Crystal & Space group & Case & Theory & Result & experiment \\
\hline
cubic AlAs & - & -3% biaxial strain in the (001) plane, other dimensions held & HSE06@PBE & calculated smallest direct gap 3.274 eV & unstrained AlAs (zincblende, F-43m): smallest direct gap = 2.95 eV (300 K) \\
Sr3VSbBi2 & Cmce & - & GGA-PBE & largest spin moment on one atom 2.010 μB & - \\
GaIn3SSe3 & P3m1, No. 156 & -1.5% biaxial strain in the (0001) plane & PBE+D3(BJ) & lattice constant a 3.870 Å; lattice constant c 16.52 Å; density 5.295 g/cm³; mean distance to the nearest neighbour 2.571 Å; shortest distance from In to its first shell of neighbours 2.532 Å; longest distance from In to its first shell of neighbours 2.782 Å & - \\
F9LuSc2 & Cmmm, No. 65 & - & PET-MAD-S 1.6 (machine-learned potential) & volume 17.3 Å³/atom & - \\
ordered Ta0.5Nb0.5C & Cm, No. 8 & on the lattice of TaNbN2 & PW91 & calculated band gap 0.00 eV & - \\
Ga2Pt2Y & I4/mmm, No. 139 & - & GGA-PBE & density of states within about 0.2 eV of the Fermi level 0.506 states/eV per atom & - \\
P4Rh & Immm, No. 71 & - & r2SCAN+rVV10 & calculated band gap 0.00 eV & - \\
Hf3S5Te & - & two-dimensional structure & HSEsol & calculated smallest direct gap 0.851 eV & - \\
bcc Ta & - & - & ADP (force field) & volume 18.0 Å³/atom & volume = 18.06 Å³/atom (diffraction) \\
BiFe2O6Sb & Cm, No. 8 & +2% biaxial strain in the (100) plane, other dimensions held & PW91 & net magnetic moment 1.00 μB/atom & - \\
As2Ga3P & Cc, No. 9 & - & PBE0@PBE & calculated band gap 2.11 eV & - \\
Sb2SrZn2 & P-3m1, No. 164 & - & GGA-PBE & density of states within about 0.2 eV of the Fermi level 0.043 states/eV per atom & - \\
trigonal Te & - & +1.5% shear strain between [1-100] and [0001] & HSE & calculated band gap 0.30 eV & unstrained Te (P3121): band gap = 0.33 eV (0 K) \\
B2AlP2As & P3m1 & - & PBE0 & calculated smallest direct gap 3.045 eV & - \\
GeO8Si2Zr & C2/m, No. 12 & +1.6% biaxial strain in the (001) plane & GGA-PBE & mean electron effective mass 0.92 m_e & - \\
BaMnGe & P4/nmm & - & GGA-PBE & lattice constant a 4.329 Å; lattice constant c 9.468 Å; density 4.957 g/cm³; mean distance to the nearest neighbour 2.825 Å & a = 4.507 Å (powder, neutron diffraction at low temperature) \\